Calculated properties

orthorhombic HfSrS3 (Cmcm)
functional: HSE06
computed band gap: 1.8 eV

tetragonal MnLi4Te4 (I-42m)
functional: PBEsol+DMFT
computed band gap: 0.0 eV

tetragonal AlZnFe2 (I4/mmm), nonmagnetic calculation
functional: HSE06
computed band gap: 0.0 eV

monoclinic Hf3SSe3Te2 (Cm)
functional: MGGAC
computed band gap: 0.4 eV

monoclinic C5H4Br2OS2 (C2/c)
functional: HSE06+D3(BJ)
computed band gap: 3.7 eV

A15 PdV3, applied [110]–[001] shear of +3.6%
functional: optB86b-vdW
computed band gap: 0.0 eV
measured: unstrained PdV3 (A15, Pm-3n): band gap 0 eV (a metal, no gap)

monoclinic CdAsP (C2)
functional: LDA
computed band gap: 0.0 eV

triclinic C3H7NO2 (P-1), at 2 GPa
functional: LC-ωPBE
computed band gap: 13.4 eV

cubic PdTe (Fm-3m)
functional: PBEsol
computed band gap: 0.0 eV
measured: PdTe (NiAs type, P63/mmc): band gap 0 eV (a metal, no gap)

triclinic Zn6S2Te3Se (P1), at 4 GPa
functional: HSE06
computed band gap: 2.4 eV

LiCrO2 (C2/m)
functional: evGW0@r2SCAN
computed band gap: 4.9 eV

orthorhombic ordered Ru2Si0.5Ge0.5 (Pmn2_1)
functional: TASK
computed band gap: 0.0 eV

cubic Pt2Nb (Fd-3m)
functional: r2SCAN-L
computed band gap: 0.0 eV

Li6UO6 (R-3m), +3% biaxial strain in the (0001) plane
functional: DSH
computed band gap: 6.5 eV

monoclinic HfSe3 (P2_1/m), +2% axial strain along [100] at fixed cross-section
functional: rev-vdW-DF2
remark: doubtful: the gap is so narrow that the bands may be crossed or inverted
computed band gap: 0.1 eV
measured: unstrained HfSe3 (P21/m): band gap 1.02 eV

triclinic C6H16Al2Cl4N2 (P-1), at 1.5 GPa
functional: HSE06+D3(BJ)
remark: doubtful: the cell isn't fully relaxed
computed band gap: 7.0 eV

orthorhombic Pd2Mg4YSr (Amm2)
functional: PBEsol
computed band gap: 0.0 eV

VCu5 (Cmmm), on the lattice of VNi5
functional: N12
computed band gap: 0.0 eV

tetragonal Cr8WTaHf2 (P-4m2)
functional: HSE06
computed band gap: 0.0 eV

trigonal GaIn7N5As3 (P3m1)
functional: M06-2X
computed band gap: 1.0 eV

orthorhombic ordered Zn0.25Hg0.75Te (Amm2)
functional: r²SCAN
computed band gap: 0.0 eV

monoclinic C6H14Cl4CoAs2 (P2_1/c)
functional: HSE06+D3
computed band gap: 4.7 eV

tetragonal V2Ag3LiK2O8 (P-4), under biaxial strain of -1% in the (001) plane
functional: evGW0@PBEsol
computed band gap: 3.5 eV

VPt8 (I4/mmm)
functional: r²SCAN
computed band gap: 0.0 eV